First-principles data

With r2SCAN+rVV10, we obtain for Tl₂CdSiS₄ in I-42m, no. 121 an average volume per atom of 24.1 Å3/atom.
With r²SCAN, we obtain for RbCu2SbSe4 in P3121 an average volume per atom of 26.9 Å3/atom.
With GGA-PBEsol, we obtain for Mg₅Si₃ in I4/mcm, no. 140 an average volume per atom of 19.2 Å3/atom.
Calculations on δ-titanium dihydride with r²SCAN yield an average volume per atom of 7.1 Å3/atom. As measured, it has a volume of 7.42 Å³/atom (diffraction).